{"formula": "ZrRhPdAu", "sg": "Pmmm", "case": "+1.6% axial strain in the [010] direction", "xc": "rev-vdW-DF2", "atomic volume [Å3/atom]": 17}
{"formula": "SnSiGe2", "sg": "Pmm2", "xc": "r2SCAN", "atomic volume [Å3/atom]": 25}
{"formula": "Ni3In", "sg": "Pm-3m", "case": "-1.2% axial strain in the [001] direction", "xc": "PBEsol", "atomic volume [Å3/atom]": 12}
{"formula": "Sr2CuO4", "sg": "I4/mmm", "xc": "HSE06", "atomic volume [Å3/atom]": 13}
{"formula": "GaAl3Sb3As", "sg": "Pm", "xc": "LDA", "atomic volume [Å3/atom]": 27}
{"formula": "YNiB2", "sg": "Amm2", "case": "at 4 GPa", "xc": "rev-vdW-DF2", "atomic volume [Å3/atom]": 13}
{"formula": "Be2F3I", "sg": "Cm", "xc": "rVV10", "atomic volume [Å3/atom]": 19}
{"formula": "Fr2Ga2Bi2O", "sg": "C2/m", "xc": "r²SCANh", "atomic volume [Å3/atom]": 33}
{"formula": "Mo2SiGe", "sg": "Pmmm", "xc": "HSE06", "atomic volume [Å3/atom]": 15}
{"formula": "V3PdN", "sg": "Pm-3m", "xc": "r2SCAN", "atomic volume [Å3/atom]": 12}
{"formula": "TiZrW2N4", "sg": "Amm2", "xc": "PBEsol", "atomic volume [Å3/atom]": 10}
{"formula": "SiGe3S4Se4", "sg": "P1", "xc": "PBEsol", "atomic volume [Å3/atom]": 25}
{"formula": "CrNi4", "sg": "I4/m", "xc": "r2SCAN", "atomic volume [Å3/atom]": 10}
{"formula": "Mg2Cd2Se2TeS", "sg": "P1", "xc": "r²SCAN+D4", "atomic volume [Å3/atom]": 28}
{"formula": "Sc6Bi2SbS3", "sg": "C2/m", "xc": "r2SCAN", "atomic volume [Å3/atom]": 22}
{"formula": "KAuC2", "sg": "P42/mmc", "xc": "WC", "atomic volume [Å3/atom]": 25}
{"formula": "In5P2As2Sb", "sg": "Cm", "case": "+1.6% axial strain in the [100] direction", "xc": "r2SCAN", "atomic volume [Å3/atom]": 29}
{"formula": "La2HfN", "sg": "Immm", "xc": "r2SCAN", "atomic volume [Å3/atom]": 26}
{"formula": "scheelite-type HfSiO4", "sg": "I4_1/a", "case": "biaxially strained by -2.4% in the (110) plane", "xc": "MACE-MPA-0 (machine-learned potential)", "atomic volume [Å3/atom]": 10, "experimental value": "unstrained HfSiO4 (I41/amd): volume = 10.73 Å³/atom (diffraction)"}
{"formula": "La2GaGe", "sg": "Fm-3m", "xc": "PBEsol", "atomic volume [Å3/atom]": 25}
{"formula": "Cu2CdSiSSe3", "sg": "Cm", "case": "+1.6% uniaxial strain along [100]", "xc": "r2SCAN", "atomic volume [Å3/atom]": 22}
{"formula": "CoNiTe4", "sg": "P2_1/c", "xc": "PET-OMat-S (machine-learned potential)", "atomic volume [Å3/atom]": 21}
{"formula": "SrMgPdZn", "sg": "R3m", "xc": "r²SCAN+SOC", "atomic volume [Å3/atom]": 25}
{"formula": "ScAlN2", "sg": "P-4m2", "case": "at 1.5 GPa", "xc": "PBEsol", "atomic volume [Å3/atom]": 12}
{"formula": "Sc2LaSi6", "sg": "P6/mmm", "xc": "PET-OMat-S (machine-learned potential)", "atomic volume [Å3/atom]": 19}
{"formula": "Hf4RhAu", "sg": "P4/mmm", "xc": "r²SCAN+SOC", "atomic volume [Å3/atom]": 19}
{"formula": "Rh8PdPt", "sg": "P4/m", "xc": "LDA", "atomic volume [Å3/atom]": 14}
{"formula": "pyrite-type PtP2", "xc": "HISS+SOC", "atomic volume [Å3/atom]": 15, "experimental value": "volume = 15.40 Å³/atom (diffraction)"}
{"formula": "CSiGe2", "sg": "Pmm2", "xc": "PET-OMat-S (machine-learned potential)", "remark": "doubtful: it relaxed to a cell whose proportions differ from the given one's by over 8%", "atomic volume [Å3/atom]": 16}
{"formula": "ZrAs2O6F2", "sg": "P-3m1", "xc": "SevenNet-0+D3(BJ) (machine-learned potential)", "atomic volume [Å3/atom]": 16}
{"formula": "Pb4SSe2Te", "sg": "R3m", "case": "at 6 GPa", "xc": "PBEsol", "atomic volume [Å3/atom]": 26}
{"formula": "RuNiAgAl2", "sg": "I4mm", "case": "biaxially strained by +2.25% in the (001) plane", "xc": "optB86b-vdW", "atomic volume [Å3/atom]": 14}